Simulation summary

- GePtZr (Pnma, #62), (0 0 1) facet, 7.7 Å thick layer: r2SCAN+SOC work function Φ 4.0 eV
- MgCdZn2Te4 (I-4), neutral Cd vacancy, 40-atom cell, from the pure elements: LDA (remark: doubtful: it includes the strain energy of another functional's geometry) defect formation energy 2.7 eV
- Cu₄GeLa₂Sb₃ (P-4m2, #115): PBEsol cell volume per atom 20 Å³ per atom
- CrMn₂Si (Fm-3m, #225), cobalt on the manganese site (Co_{Mn}), 1 out of 16: PBEsol N(E) within ~0.4 eV of EF 0.850 states/eV per atom
- CoCuRu₂ (P-6m2, #187), (11-20) facet, 3.9 Å thick layer: r2SCAN mean distance to the closest neighbouring atom 2.423 angstrom, slab thickness between the outermost nuclei 2.403 angstrom, minimum nearest-neighbour distance 2.364 angstrom
- rock-salt calcium telluride (Fm-3m, #225): HSE06 Voigt–Reuss–Hill shear modulus 25.45 GPa, isotropic Young's modulus in the Voigt–Reuss–Hill (VRH) scheme 62.78 GPa, elastic stiffness constant C44 19.86 GPa, VRH Poisson's ratio 0.234, longitudinal wave speed cL in a polycrystal 4.133 km/s, vt (polycrystal) 2.437 km/s
- B-Ta2O5 (C2/c), Mn substituting for Ta, 1 in 8: PBEsol total magnetic moment per cell 2 Bohr magnetons, largest local spin magnetic moment μ_spin 1.537 Bohr magnetons
- Ba₄O₁₀Zr₃ (I4/mmm, #139), phosphorus on the oxygen site (P_{O}) (site 3 of 4), 1 out of 20: MS0 (remark: doubtful) total magnetic moment per cell 0.334 Bohr magnetons, largest local spin magnetic moment μ_spin 0.123 Bohr magnetons
- LaCoGeN (P4/nmm): rev-vdW-DF2 N(E) within ~0.2 eV of EF 0.492 states/eV per atom
- Ru2CoAl3 (P4/mmm), (101) surface, 8.4 Å film: mTASK net magnetic moment μ 0.3 μB per atom
- V5Mo (P-3m1): MS1 N(E) within ~0.4 eV of EF 1.397 states/eV per atom
- CrPt₃ (I4/mmm, #139): HSE06 N(E) within ~0.4 eV of EF 0.743 states/eV per atom, largest local spin magnetic moment μ_spin 3.431 Bohr magnetons [experimental value: CrPt3 (Pm-3m): ordered moment 2.88 μB (for Cr, polarized neutron diffraction)]